First-principles data

DFT (PBEsol) run on Zr₃Cu (P4/mmm) finished: volume = 19.5 Å³ per atom
DFT (LDA) run on Al₂BPAs₂ (P3m1), (0001) biaxial strain, ε = +0.5% finished: volume = 18.8 Å³ per atom
DFT (LDA) run on SrCaHgGe (I-4m2) finished: volume = 25.4 Å³ per atom
r²SCAN+rVV10 run on IrGe₂ (Pnnm) finished: volume = 17.0 Å³ per atom
DFT (PBEsol) run on RuWCN (Pmn21) finished: volume = 10.1 Å³ per atom
DFT (PBEsol) run on CSi₅ (Cmc2₁) finished: volume = 17.6 Å³ per atom
DFT (PBEsol) run on RbLiCdF₆ (P312) finished: volume = 16.9 Å³ per atom
PBEsol+D3(BJ)+U run on kesterite CuAgZnSnS₄ finished: volume = 20.0 Å³ per atom
DFT (r2SCAN) run on CsInMo₂O₈ (P-3m1) finished: volume = 20.2 Å³ per atom
rVV10 run on Pd₂PtSn (P4/mmm), (001) biaxial strain, ε = -4.5% finished: volume = 16.3 Å³ per atom
hybrid DFT (HSE06) run on Zn₆In₂N (Fm-3m) finished: volume = 16.2 Å³ per atom
DFT (LDA) run on Si₃GeSn₂ (P3m1) finished: volume = 24.1 Å³ per atom
MACE-MPA-0 (machine-learned potential) run on hexagonal CdS, (11-20) biaxial strain, ε = +1% finished: volume = 26.6 Å³ per atom [lab value: unstrained CdS (P63mc): volume 25.12 Å³/atom (diffraction)]
DFT (PBEsol) run on Hf₂NbN₃ (Immm) finished: volume = 11.1 Å³ per atom
HSE06+D3(BJ) run on Zr₃Ti₃Te₄ (Amm2), +2% strain applied along the [100] axis finished: volume = 21.8 Å³ per atom
DFT (LDA) run on K₃Cu₃As₂ (R-3m) finished: volume = 22.4 Å³ per atom
optB88-vdW run on Ba₄ZnBi₅ (C2/m) finished: volume = 39.7 Å³ per atom
DFT (PBEsol) run on Sn4STe3 (R-3m), +2% uniaxial strain along [11-20] finished: volume = 29.2 Å³ per atom
BEEF-vdW run on ScCo₂BSi (Fmm2) finished: volume = 11.8 Å³ per atom
HSE06+D3(BJ) run on ZrSe3 (P21/m), -1.5% biaxial strain in the (001) plane finished: volume = 21.9 Å³ per atom [lab value: unstrained ZrSe3 (P21/m): volume 23.74 Å³/atom (diffraction)]
DFT (PBEsol) run on GaBP₂ (P3m1), (0001) biaxial strain, ε = +1.5% finished: volume = 16.0 Å³ per atom
DFT (r2SCAN) run on Pd₃Ge (Pm-3m) finished: volume = 14.8 Å³ per atom
DFT (r2SCAN) run on CuAuZnPbSe₄ (I-4) finished: volume = 25.3 Å³ per atom
DFT (r2SCAN) run on MgHfRuPt (F-43m) finished: volume = 16.2 Å³ per atom